Simulation summary

1. gadolinium cuprate (space group I4/mmm): r²SCAN+D4, with PBEsol+U's ε∞ static ε$_r$ 20; vs experimental value: static permittivity = 13.5 (single crystal, in the basal plane, 300 K, infrared reflectance)
2. alpha-aluminum oxyhydroxide: HSEsol cell volume per atom 7 Å^3/atom; vs experimental value: volume = 7.38 Å³/atom (diffraction)
3. nickel sulfate (space group Cmcm): vdW-DF3-opt2 E$_f$ -1.2 eV atom⁻¹; vs experimental value: formation enthalpy = -873 kJ/mol (powder, 298.15 K, calorimetry)
4. mullite-type Bi$_2$Fe$_4$O$_9$: BEEF-vdW (remark: in its own antiferromagnetic order) magnetic moment 0.0 Bohr magnetons per atom
5. bismuth orthosilicate (space group I$\bar{4}$3d): r²SCANh cell volume per atom 14 Å^3/atom; vs experimental value: volume = 14.28 Å³/atom (diffraction)
6. cadmium chromium selenide spinel, on the r2SCAN structure: HSE (remark: on the structure from r²SCAN, of the electrons alone, at long wavelengths) refraction index 2.96, optical anisotropy Δn 0.000; vs experimental value: refractive index = 3.02 (spinel, 298 K)
7. wurtzite-derived N$_3$PZn$_2$: RPBE cell volume per atom 11 Å^3/atom
8. Ba$_2$ClCsS$_4$Sn (space group P2$_1$/c): HSE cell volume per atom 32 Å^3/atom; vs experimental value: volume = 30.44 Å³/atom (153 K, diffraction)
9. Pb2O3 (space group P21/c): MS2 lattice parameter a 7.573 Å, unit-cell edge length b 5.660 Å, cell parameter along the c axis 7.842 Å, β 112.94 °
10. BaS$_2$Sn (space group P2$_1$/c), on the r2SCAN+rVV10 structure: QSGW with the vertex computed smallest valence-to-conduction band separation at the same k-point 3.08 eV; vs experimental value: band gap = 2.4 eV (monoclinic)
11. α-copper indium diselenide: BEEF-vdW second-order elastic constant C$_{33}$ 64.8 GPa, second-order elastic constant C$_{44}$ 28.2 GPa, second-order elastic constant C$_{66}$ 28.1 GPa
12. B2 HfRh: RPBE sound velocity, longitudinal 3.93 km/s, transverse speed of sound 1.41 km/s, T$_{Debye}$ 175 K; vs experimental value: HfRh (phase not stated): Debye temperature = 270 K (calorimetric, annealed 3 h at 1600 C)
13. alpha-cadmium sulfate: rVV10 lattice parameter a 6.647 Å, unit-cell edge length b 4.734 Å, cell parameter along the c axis 4.778 Å; vs experimental value: a = 6.558, b = 4.698, c = 4.719 Å (diffraction, on the paper's own axes)
14. Nd3Te4 (space group I-43d): RPBE E$_f$ -1.4 eV atom⁻¹
15. Ga$_2$S$_5$Sn$_2$ (space group Pna2$_1$): HSEsol cell volume per atom 23 Å^3/atom; vs experimental value: volume = 23.33 Å³/atom (diffraction)
16. monoclinic potassium ytterbium tungstate: optB88-vdW computed E$_g$ 0.0 eV
17. zinc-blende GaN (space group F-43m): B3LYP TO phonon frequency at Γ 532 cm^-1; vs experimental value: zone-centre TO phonon = 553 cm⁻¹ (3C, zero-pressure value of linear fit, Raman under pressure)
18. silver iodate (space group Pca2$_1$): revPBE+D3 computed E$_g$ 2.3 eV; vs experimental value: band gap = 3.4 eV (approximate value)
19. CaP$_2$Zn$_2$ (space group P$\bar{3}$m1): r²SCAN-L E$_f$ -0.8 eV atom⁻¹
20. Cd$_3$Cs$_2$Te$_4$ (space group Ibam): BLYP computed smallest valence-to-conduction band separation at the same k-point 1.40 eV; vs experimental value: band gap = 2.45 eV (single crystal, direct, undoped)
21. α-gallium arsenate: GGA-PBE computed smallest valence-to-conduction band separation at the same k-point 3.25 eV
22. ferrous metasilicate (space group Pbca): B3LYP E$_f$ -2.5 eV atom⁻¹; vs experimental value: formation enthalpy = -2390.4 kJ/mol for Fe2Si2O6 (ferrosilite, 298 K)
23. InP$_2$Se$_6$Tl (space group P$\bar{1}$): GGA-PBE (remark: it relaxed far from the starting structure) cell volume per atom 31 Å^3/atom; vs experimental value: volume = 26.06 Å³/atom (175 K, diffraction)
24. m-lanthanum niobate: r²SCANh cell volume per atom 14 Å^3/atom; vs experimental value: volume = 13.95 Å³/atom (diffraction)